Computed values

According to HSE06, As replacing Se (next to 2 Ag, 3 Ca and 1 Y) in Ca₂YAgSe₄ (space group P2/m) (substitution level 1/16) (remark: doubtful: the run may have ended in a false, metastable or unconverged electronic or spin state) has a calculated largest energy gap near the Fermi level of 0.804 eV, a cell spin magnetic moment of 0.500 Bohr magnetons and a largest atomic spin magnetic moment of 0.128 Bohr magnetons.
At the B3LYP level, neutral Zn on the Be site in BaBe₂ZnB₂O₆F₂ (space group P3̄) (supercell size: 42 atoms) shows a calculated largest energy gap near the Fermi level of 7.115 eV and a calculated E_gap (HOMO-LUMO) of 7.115 eV.
At the r2SCAN+rVV10 level, neutral Mo on the Cu site in Cu₂MoTe₄ (space group I4̄) (supercell size: 35 atoms) shows a calculated largest energy gap near the Fermi level of 0.380 eV and a calculated E_gap (HOMO-LUMO) of 0.380 eV.
According to r2SCAN+rVV10, Ge replacing C in Y₂CI₂ (space group R3̄m) (substitution level 1/7) has a calculated largest energy gap near the Fermi level of 0.713 eV and a calculated E_gap (HOMO-LUMO) of 0.713 eV.
At the LDA level, a neutral P-on-As antisite in a sheet of AsP5 (30-atom cell) shows a calculated largest energy gap near the Fermi level of 0.841 eV and a calculated E_gap (HOMO-LUMO) of 0.841 eV.
According to r2SCAN+rVV10, a neutral Te vacancy (site 3 of 5) in Mg2Cd4SeTe5 (space group Pmm2) (24-atom cell) has a calculated largest energy gap near the Fermi level of 1.368 eV and a calculated E_gap (HOMO-LUMO) of 1.368 eV.
At the PBEsol level, Cd6ZnSe3Te4 (space group P1) shows a calculated largest energy gap near the Fermi level of 0.459 eV and a calculated E_gap (HOMO-LUMO) of 0.459 eV.
According to HSE06, Ba2FeNbO6 (space group Fm-3m) (remark: not the ground state) has a calculated largest energy gap near the Fermi level of 2.661 eV, a calculated E_gap (HOMO-LUMO) of 2.661 eV and a largest atomic spin magnetic moment of 4.232 Bohr magnetons.
According to HSE06, neutral Al on the In site in InGaAl₄Sb₆ (space group Pm) (supercell size: 48 atoms) has a calculated largest energy gap near the Fermi level of 1.404 eV and a calculated E_gap (HOMO-LUMO) of 1.404 eV.
According to HSE12s, ZnSi₃O₇ (space group Cc) has a calculated largest energy gap near the Fermi level of 6.691 eV and a calculated E_gap (HOMO-LUMO) of 6.691 eV.
According to HSE06, a neutral Br-site vacancy in iron oxybromide (FeOBr) (space group P2/c) (supercell size: 24 atoms) (remark: doubtful) has a calculated largest energy gap near the Fermi level of 1.101 eV.
At the DD-r2SCANH level, P replacing Sn in strontium orthostannate (Sr₂SnO₄) (space group P4₂/ncm) (substitution level 1/4) shows a calculated largest energy gap near the Fermi level of 3.121 eV and a calculated E_gap (HOMO-LUMO) of 0.000 eV. Measurements on undoped Sr2SnO4 (Cmce) find an optical gap of 4.6 eV (roughly, at an unstated temperature, by optical absorption).
At the PBE0+SOC level, Bi₂Te₂S (space group P1̄) (remark: doubtful) shows a calculated largest energy gap near the Fermi level of 0.682 eV and a calculated E_gap (HOMO-LUMO) of 0.682 eV. Measurements on Bi2Te2S (R-3m) find a band gap of 0.22 eV (polycrystal, from the Seebeck coefficient against temperature).
At the HSE06 level, neutral interstitial Li in Rb₂AuCl (space group R3̄m) (supercell size: 28 atoms) shows a calculated largest energy gap near the Fermi level of 3.087 eV and a calculated E_gap (HOMO-LUMO) of 0.000 eV.
According to LDA, Te replacing P (site 2 of 2) in MgP₂ (space group Pna2₁) (substitution level 1/16) has a calculated largest energy gap near the Fermi level of 0.524 eV and a calculated E_gap (HOMO-LUMO) of 0.000 eV.
According to HSE06, Rb substituting for K in KYRuH6 (space group F-43m) (1 in 8) has a calculated largest energy gap near the Fermi level of 3.581 eV and a calculated E_gap (HOMO-LUMO) of 3.581 eV.
At the HSE06 level, Ag2CdSiS4 (space group Pmn21) shows a calculated largest energy gap near the Fermi level of 2.206 eV and a calculated E_gap (HOMO-LUMO) of 2.206 eV. Experimentally, it has a band gap of 2.56 eV (powder, diffuse reflectance).
At the PBE0-1/3 level, neutral interstitial He in TlMnAlF₆ (space group P312) (supercell size: 27 atoms) shows a calculated largest energy gap near the Fermi level of 7.228 eV, a calculated E_gap (HOMO-LUMO) of 7.228 eV, a cell spin magnetic moment of 15 Bohr magnetons and a largest atomic spin magnetic moment of 4.497 Bohr magnetons.
At the BLYP level, LiF₂H (space group P6₃/mmc) shows a calculated largest energy gap near the Fermi level of 8.464 eV and a calculated E_gap (HOMO-LUMO) of 8.464 eV.
According to HSE06, α-K₂Bi₈Se₁₃ has a calculated largest energy gap near the Fermi level of 1.352 eV and a calculated E_gap (HOMO-LUMO) of 1.352 eV. As measured, K2Bi8Se13 (phase not stated) has a band gap of 0.76 eV.
According to PBEsol, Re replacing Ge in germanium disulfide (GeS₂) (space group I4̄2d) (substitution level 1/10) has a calculated largest energy gap near the Fermi level of 0.701 eV and a calculated E_gap (HOMO-LUMO) of 0.274 eV. In experiments on undoped GeS2 (amorphous), the optical gap is 3.07 eV.
According to LDA, neutral Sn on the Ge site (site 5 of 5) in SnSi₄Ge₅ (space group Imm2) (supercell size: 30 atoms) has a calculated largest energy gap near the Fermi level of 0.298 eV and a calculated E_gap (HOMO-LUMO) of 0.298 eV.
According to HSE06, In5Al3Sb8 (space group Pm) has a calculated largest energy gap near the Fermi level of 0.884 eV and a calculated E_gap (HOMO-LUMO) of 0.884 eV.
According to AM05, Ge replacing B in Ca₃BPO₃ (space group P6₃/mmc) (substitution level 1/6) has a calculated largest energy gap near the Fermi level of 1.907 eV and a calculated E_gap (HOMO-LUMO) of 0.162 eV.